Computed values

- orthorhombic Ti₅Nb (Amm2, no. 38): r2SCAN meta-GGA average volume per atom 17 Å^3/atom
- trigonal TaHf₇N₄ (P3m1, no. 156), +0.8% (0001) biaxial strain: DFT (PBEsol) average volume per atom 15 Å^3/atom
- tetragonal Pd₄CuAgSn₂ (P4/nmm, no. 129), pressure: 16 GPa: r2SCAN meta-GGA average volume per atom 15 Å^3/atom
- monoclinic Ag₂HgPbS₂Te₂ (C2, no. 5), uniaxially strained by +1% along [010]: MACE-MPA-0 (machine-learned potential) average volume per atom 31 Å^3/atom
- tetragonal La₄AsSe₇ (P4̄m2, no. 115): r2SCAN meta-GGA average volume per atom 26 Å^3/atom
- chalcopyrite cadmium germanium diarsenide, pressure: 2 GPa: PBEsol+D3 average volume per atom 24 Å^3/atom
- monoclinic CuNbO₃ (C2/m, no. 12), uniaxially strained by +1.5% along [001]: r2SCAN meta-GGA average volume per atom 14 Å^3/atom [experimental value: unstrained CuNbO3 (C2/m): volume 13.54 Å³/atom (diffraction)]
- rhombohedral Tl₃AsSe₃ (thallium arsenic selenide) (R3m, no. 160): DFT (PBEsol) average volume per atom 28 Å^3/atom [experimental value: volume 28.50 Å³/atom (diffraction)]
- tetragonal La₅AgS₈ (I4̄, no. 82): HSE06 hybrid DFT average volume per atom 23 Å^3/atom
- La3Ir7Pd2 (R-3m): DFT (PBEsol) average volume per atom 18 Å^3/atom
- NpN (Fm-3m): DFT-LDA average volume per atom 13 Å^3/atom
- orthorhombic Pd₃Ag₂Sb (Cmmm, no. 65): DFT (PBEsol) (remark: doubtful: it relaxed to a cell whose proportions differ from the given one's by over 8%) average volume per atom 16 Å^3/atom
- HfSn3SSe7 (P3m1): DFT-LDA average volume per atom 24 Å^3/atom
- Ga2STe2 (Imm2): OFR2 average volume per atom 28 Å^3/atom
- orthorhombic PbCd₂STe₂ (Imm2, no. 44), +1.5% (001) biaxial strain: HSE06 hybrid DFT average volume per atom 36 Å^3/atom
- Cs2PbZn2S4 (C2/m): DFT (PBEsol) average volume per atom 27 Å^3/atom
- scheelite-type calcium molybdenum oxide (I4₁/a, no. 88), +1% (001) biaxial strain: DFT (PBEsol) average volume per atom 13 Å^3/atom [experimental value: unstrained CaMoO4 (I41/a): volume 12.99 Å³/atom (298 K, diffraction)]
- AgAuAl (Fmm2): r2SCAN meta-GGA average volume per atom 16 Å^3/atom
- tetragonal PdAu₄Ag₃ (I4/mmm, no. 139), +1.2% (001) biaxial strain: r2SCAN+D3(BJ)+SOC average volume per atom 17 Å^3/atom
- orthorhombic Mg₃HgTeSe₃ (Imm2, no. 44): r2SCAN meta-GGA average volume per atom 29 Å^3/atom
- orthorhombic Hf₅In₃ (Cmmm, no. 65): HISS average volume per atom 22 Å^3/atom
- CaMgGe2P4 (I-4): DFT (PBEsol) (remark: doubtful: it relaxed to a cell whose proportions differ from the given one's by over 8%) average volume per atom 22 Å^3/atom
- monoclinic Ir₅Ge₂Si₃ (P2/m, no. 10), pressure: 4.5 GPa: PET-OMat-S (machine-learned potential) average volume per atom 14 Å^3/atom
- monoclinic Ti₃Rh₆Fe₂Ni (C2/m, no. 12): PET-OMat-S (machine-learned potential) average volume per atom 14 Å^3/atom